PBE+U gives ErEu2Si4 (space group Cmcm) a ΔHf of -0.45 eV atom⁻¹.
DFT-PBEsol predicts that zinc-blende ZnSe (space group F4̄3m, No. 216) ((001)-plane biaxial strain: +1%) has a minimum optical phonon frequency ω_min at the Γ point (imaginary modes negative) of 205.9 cm^-1.
PBE+U predicts that rhodochrosite (manganese carbonate) (space group R3̄c, No. 167) (uniaxial [112̄0] strain of +0.5%) has a maximum spin magnetic moment on a single atom of 4.665 Bohr magnetons. Measurements on unstrained MnCO3 (calcite, R-3c) find an ordered moment of 5 μB (for Mn).
DFT-PBE predicts that InBP₂ (space group P4̄m2, No. 115) has a second-order elastic constant C44 of 67.46 GPa, a νH of 0.252, a Vickers hardness HV from an empirical formula of 8.310 GPa, a longitudinal wave velocity of the polycrystalline aggregate of 6.206 km s⁻¹, a polycrystalline shear wave velocity of 3.574 km s⁻¹ and a θD from elastic constants of 450.2 K.
DFT-PBE gives FeAu₂Ni (space group P4/mmm, No. 123) (remark: not the ground state) a theoretical bandgap energy of 0.00 eV.
DFT-r2SCAN gives wurtzite beryllium oxide ((101̄0)-plane biaxial strain: +2.4%) an average volume per atom of 7.1 Å³/atom. Experiment gives unstrained BeO (P63mc) a volume of 6.90 Å³/atom (diffraction).
DFT-PBEsol gives RuRh₂Ni (space group P3m1, No. 156) (remark: without LO-TO splitting) a highest optical phonon frequency at Γ of 278 cm^-1.
DFT-PBEsol predicts that Al₂NbRu₃ (space group P4/mmm, No. 123) has a ΔHf of -0.59 eV atom⁻¹.
PET-OMat-S (machine-learned potential) gives CaTiCd4Sb4 (space group P2/m) (+2.4% uniaxial strain along [010], other dimensions held) an energy relative to the unstrained structure of 3.106 meV per atom and a uniaxial stress σ (positive in tension) of 1.424 GPa.
DFT-r2SCAN gives ScMn₂AlAs (space group I4mm, No. 107) (FM spin arrangement) (remark: doubtful: it includes the strain energy of another functional's geometry) a ΔHf of -0.44 eV atom⁻¹.
DFT-PBEsol gives KNaFe₄As₄ (space group Cmmm, No. 65) (FM spin arrangement) a magnetic moment per atom of 0.30 μB per atom.
PET-MAD-S 1.6 (machine-learned potential) predicts that TaNb2Ru9 (space group P4/mmm) (remark: without LO-TO splitting) has a highest optical phonon frequency at Γ of 213 cm^-1.
PET-OMat-S (machine-learned potential) gives TaWN₂ (space group P3m1, No. 156) an average volume per atom of 12.6 Å³/atom.
DFT-PBEsol predicts that Al₃P₂As (space group P3̄m1, No. 164) has a bulk modulus B of 101 GPa.
DFT-PBEsol gives MnZnO2 (space group I41/amd) an average volume per atom of 10.2 Å³/atom.
DFT (LDA) gives CoAgCu₂ (space group Pmm2, No. 25) (under uniaxial strain of +1.6% in the [001] direction, other dimensions fixed) a magnetic moment per atom of 0.36 μB per atom.